First-principles data

vdW-DF-cx run on VSiC2 (No. 160) finished: E_f = 0.08 eV atom⁻¹
PET-MAD-S 1.6 (machine-learned potential) run on SrMoSe3 (No. 221) (remark: without LO-TO splitting) finished: top zone-centre optical mode = 245 cm⁻¹
GGA-PBEsol run on rhombohedral Ba2BiTaO6, -2.4% uniaxial strain along [11-20] (remark: doubtful: the cells may differ in a second way, such as a distortion that only some of them made, so their differences needn't come from the stated change) finished: unit-cell edge length c = 14.79 Å, mass density = 8.161 g/cc, nearest-neighbor distance averaged over all atoms = 2.161 Å, d_min(Ta–first shell) = 1.992 Å, distance from tantalum to the furthest atom in its first coordination sphere = 1.999 Å, mean transverse strain ε_trans = 1.007 %
LDA (VWN) run on La4SiGeBr4 (No. 10) finished: theoretical energy gap = 0.33 eV
LAK run on ruthenium tetroxide (No. 15), at 1.5 GPa finished: optical transition energy (median) = 5.009 eV
BLYP run on Sr2Sn2Bi (Cmmm) finished: cell volume per atom = 36.6 Å3/atom
HSE run on RbNa5As2 (No. 71) finished: theoretical minimum direct band gap = 0.381 eV
HSE12 run on Y2ReRu2 (No. 71) finished: DOS within ~0.2 eV of E_F = 0.308 states/eV per atom
r²SCAN run on Ba3CaTa4Ir4 (No. 107), +2.4% uniaxial strain along [100] finished: unit-cell edge length c = 15.39 Å, mass density = 10.05 g/cc, nearest-neighbor distance averaged over all atoms = 2.883 Å, d_min(Ta–first shell) = 2.570 Å, distance from tantalum to the furthest atom in its first coordination sphere = 2.596 Å, mean transverse strain ε_trans = -1.151 %
GFN1-xTB (tight binding) run on wurtzite InP (P63mc), -1.6% biaxial strain in the (10-10) plane finished: ΔE vs. the undeformed cell = 4.969 meV/atom, ⟨σ_∥⟩ (tension positive) = -1.868 GPa
GGA-PBEsol run on LaPtSbO6 (No. 162) finished: E_f = -1.83 eV atom⁻¹
optPBE-vdW run on LuAlH6 (No. 166), at 8 GPa (remark: doubtful) finished: hole effective mass m_h* harmonically averaged over directions = 0.449 mₑ
GLLB-SC run on GaAl5P6 (No. 157), -0.5% uniaxial strain along [11-20] finished: theoretical energy gap = 2.80 eV
HSE run on hafnon (hafnium silicate) finished: cell volume per atom = 10.7 Å3/atom [experiment: volume 10.73 Å³/atom (diffraction)]
GGA-PBEsol run on WMoC (Pca21), -0.8% uniaxial strain along [001] finished: DOS within ~0.4 eV of E_F = 0.522 states/eV per atom, ΔE vs. the undeformed cell = 1.114 meV/atom, uniaxial stress σ (positive in tension) = -3.287 GPa
HSE run on BaVMnP2 (No. 119) (remark: doubtful) finished: DOS within ~0.2 eV of E_F = 0.165 states/eV per atom, spin polarization near the Fermi level = -99.14 %, maximum local spin moment = 3.789 μ_B
GGA-PBEsol run on molybdenum(III) oxide (No. 167), -1% uniaxial strain along [11-20] finished: cell volume per atom = 10.3 Å3/atom
HSE run on BaPd2S4 (No. 11), -1.6% biaxial strain in the (001) plane finished: theoretical energy gap = 1.69 eV
rev-vdW-DF2 run on BiVSe4 (No. 12) finished: V-site bond length averaged over the 6 nearest neighbours = 2.526 Å
r²SCAN+D3(BJ) run on silicon arsenide (No. 160), on the lattice of SiP finished: G_Hill = 37.70 GPa, polycrystalline Young's modulus (Hill) = 95.07 GPa, elastic stiffness c11 = 205.6 GPa, elastic stiffness c12 = 53.97 GPa, elastic stiffness c13 = 24.65 GPa
r²SCAN run on Mg2Pb2S2TeSe (No. 6) finished: E_f = -0.95 eV atom⁻¹
r²SCAN run on RbMgLiTe2 (No. 119) finished: hole effective mass m_h* harmonically averaged over directions = 0.820 mₑ
PBEsol+DMFT run on SrRu2Se6 (No. 162) finished: maximum dynamically screened moment of a d shell in the paramagnetic state = 0.071 μ_B, max. instantaneous d moment = 1.401 μ_B, effective mass enhancement = 1.125
GGA-PBEsol run on RuGa2 (No. 70), +0.5% biaxial strain in the (001) plane finished: cell volume per atom = 14.0 Å3/atom